| Formula | Space group | System | Functional | Remark | Highest phonon wavenumber at q = 0 (without LO–TO splitting) [cm^-1] | measured |
|---|---|---|---|---|---|---|
| In2AlP2As | P-3m1 | - | PBEsol | without LO-TO splitting | 271 | - |
| MoN | P6_3/mmc, no. 194 | +1% [0001] uniaxial strain | PBEsol | without LO-TO splitting | 601 | - |
| TiAl2Si | I4/mmm, no. 139 | - | LDA | without LO-TO splitting | 394 | - |
| SrZnO2 | R-3m | - | r²SCAN | without LO-TO splitting | 769 | - |
| LaZr2Ir2 | I4/mmm, no. 139 | 2 GPa | r²SCAN | without LO-TO splitting | 231 | - |
| Ti3Cu | P4/mmm, no. 123 | - | PBEsol | without LO-TO splitting | 273 | - |
| hexagonal-diamond Ge | P6_3/mmc, no. 194 | +1.2% (11-20) biaxial strain | PBEsol | without LO-TO splitting | 284 | unstrained Ge (4-layer polytype, P63/mmc): highest zone-centre phonon 299 cm⁻¹ (powder, Raman) |
| K2Na2GeO4 | C2/m, no. 12 | using the K2Na2SnO4 cell parameters | PBEsol | without LO-TO splitting | 492 | - |